Simulation summary

compound, symmetry, system, theory, result, observed
Hf4ZrC4O, "R3m, no. 160", uniaxially strained by -0.8% along [1-100], DFT-PBE, "near-Fermi-level density of states (DOS, window half-width ≈ 0.2 eV) 0.280 states/eV per atom; elastic strain energy 1.054 meV atom⁻¹; σ_uniaxial (tensile > 0) -3.248 GPa", -
Sn2SSe, R-3m, -, DFT-PBE, Hill shear modulus 29.63 GPa; E_Hill 74.44 GPa; C11 88.39 GPa; C12 26.62 GPa; C13 38.13 GPa; C33 75.67 GPa, -
Pd2Si (dipalladium silicide), "P63/mmc, no. 194", external pressure of 3 GPa, DFT-r2SCAN, volumetric change -1.623 %, -
ordered MoSe1.5Te0.5, "P3m1, no. 156", -, GW (G0W0 from PBE), theoretical band gap 0.95 eV, "MoSe1.5Te0.5 (alloy, P63/mmc): optical gap = 1.42 eV (1 layer, photoluminescence peak)"
ordered Ge1.5Si1.5N4, "Cc, no. 9", +3% (001) biaxial strain, HSE06@PBE, "theoretical direct gap E_g,dir 3.999 eV", -
FeCo2NiB2, "Cm, no. 8", +1% (001) biaxial strain, DFT-PBE, mean atomic volume 8.9 A^3/atom, -
AgCrSSe, R3m, at 1.5 GPa, SCAN, highest spin magnetic moment among all atomic sites 3.014 μB, -
YScAl2N4, Pmm2, -2.25% biaxial strain in the (100) plane, DFT-PBE, orientationally averaged effective hole mass (harmonic average) 0.473 m_0; elastic strain energy 16.89 meV atom⁻¹; mean biaxial stress (tension positive) -11.19 GPa, -
ordered Ta0.2Nb0.8N, "Cm, no. 8", -, PET-MAD-S 1.6 (machine-learned potential), ΔE_f -1.37 eV atom⁻¹, -
2H-copper(I) aluminate, "P63/mmc, no. 194", -, DFT-PBEsol, conduction-band effective mass 0.69 m_0, -
SnHfS4, "P3m1, no. 156", -, rVV10, orientationally averaged effective hole mass (harmonic average) 0.859 m_0, -
FeAlF5, "Immm, no. 71", +2.25% axial strain along [010] at fixed cross-section, DFT-PBEsol, highest spin magnetic moment among all atomic sites 3.561 μB; elastic strain energy 2.139 meV atom⁻¹; σ_uniaxial (tensile > 0) 3.299 GPa, -